When unstrained Ru2Ge3 (P-4c2) is measured, the volume is 14.76 Å³/atom (diffraction). With SevenNet-0 (machine-learned potential), we obtain for high-temperature Ru2Ge3 (+0.75% (001) biaxial strain) an atomic volume of 15.8 Å^3/atom.

With DFT (PBE), we obtain for VLaNaO4 in I4mm, tetragonal (↑↓↑↓ spin stacking of (110) planes) a calculated density of 5.126 g cm⁻³ and a mean nearest-neighbor separation of 2.054 angstrom.